AgNCO in Cmcm, orthorhombic, Li_Ag center, sublattice concentration 1/8 by rVV10 -> calculated width of the largest electronic gap close to EF 2.212 eV, calculated E_gap (HOMO-LUMO) 2.212 eV; vs experiment: undoped AgNCO (Cmcm): optical gap = 4.0 eV (optical)
NaGeSbO5 in C2/c, monoclinic by HSE -> calculated width of the largest electronic gap close to EF 4.138 eV, calculated E_gap (HOMO-LUMO) 4.138 eV
InSnSe3, nanosheet by HSE -> calculated width of the largest electronic gap close to EF 1.562 eV, calculated E_gap (HOMO-LUMO) 1.562 eV
SrV2P4O14 in P-1, triclinic, Sb_P center (site 1 of 2), sublattice concentration 1/8 by HSE (remark: doubtful) -> calculated width of the largest electronic gap close to EF 2.332 eV
TiSn2O6 in P4_2/mnm, tetragonal, N_O center (site 2 of 2), sublattice concentration 1/24 by r2SCANh -> calculated width of the largest electronic gap close to EF 2.760 eV, calculated E_gap (HOMO-LUMO) 2.760 eV, total magnetic moment per cell 1 μB, max. atomic spin moment ms 0.771 μB
strontium dialuminate (SrAl4O7) in C2/c, monoclinic, Ta_Al center (site 2 of 2), sublattice concentration 1/8 by LDA -> calculated width of the largest electronic gap close to EF 2.673 eV, calculated E_gap (HOMO-LUMO) 1.240 eV; vs experiment: SrAl4O7 (C2/c): optical gap = 5.11 eV (powder, doped with 15% Dy3+, combustion synthesis, UV absorption)
MgZn2Se2Te in P3m1, neutral Te-on-Se antisite (site 3 of 4), 48-atom cell by GGA-PBEsol -> calculated width of the largest electronic gap close to EF 0.361 eV, calculated E_gap (HOMO-LUMO) 0.361 eV
Zn4S3Te in Amm2, orthorhombic by DD-RSH-CAM -> calculated width of the largest electronic gap close to EF 2.096 eV, calculated E_gap (HOMO-LUMO) 2.096 eV
Cd6STe5 in P3m1, trigonal, Ag_Cd center (site 4 of 6), sublattice concentration 1/18 by HSE (remark: doubtful) -> calculated width of the largest electronic gap close to EF 0.944 eV, total magnetic moment per cell 0.000 μB, max. atomic spin moment ms 0.000 μB
Zn4SSeTe2 in R3m, rhombohedral by r²SCAN -> calculated width of the largest electronic gap close to EF 0.898 eV, calculated E_gap (HOMO-LUMO) 0.898 eV
vanadyl molybdate (VMoO5) in P4/n, tetragonal, F_O center (1-fold site), F doping level: 10% by r2SCAN+rVV10 (remark: doubtful) -> calculated width of the largest electronic gap close to EF 1.522 eV; vs experiment: undoped VMoO5 (P4/n): optical gap = 0.9 eV (direct allowed extrapolation, lower of two edges, photoacoustic spectroscopy)
barium aluminate (BaAl2O4) in P6_322, hexagonal, Pb_Al center, Pb doping level: 25% by GGA-PBEsol (remark: doubtful: the moment doesn't fit the electron count, so bands are partly filled on this k-mesh) -> calculated width of the largest electronic gap close to EF 2.392 eV, calculated E_gap (HOMO-LUMO) 0.000 eV; vs experiment: BaAl2O4 (P63): optical gap = 6.5 eV (roughly, at 10 K, by ultraviolet excitation spectroscopy, on a powder)
RbBrCl2 in R-3m, rhombohedral by WC -> calculated width of the largest electronic gap close to EF 2.092 eV, calculated E_gap (HOMO-LUMO) 2.092 eV
In5AlP4As2 in Pm, Hg substituting for Al, 1 in 4 by MS1 -> calculated width of the largest electronic gap close to EF 0.832 eV, calculated E_gap (HOMO-LUMO) 0.000 eV
HfCrFeAl in F-43m, cubic, Os_Fe center, sublattice concentration 1/8 by r2SCANh (remark: doubtful) -> calculated width of the largest electronic gap close to EF 1.239 eV, calculated E_gap (HOMO-LUMO) 1.239 eV, total magnetic moment per cell 24 μB, max. atomic spin moment ms 3.727 μB
hexagonal InGaO3 by B3LYP -> calculated width of the largest electronic gap close to EF 3.398 eV, calculated E_gap (HOMO-LUMO) 3.398 eV; vs experiment: InGaO3 (β-Ga2O3 type, C2/m): band gap = 3.3 eV (approximate)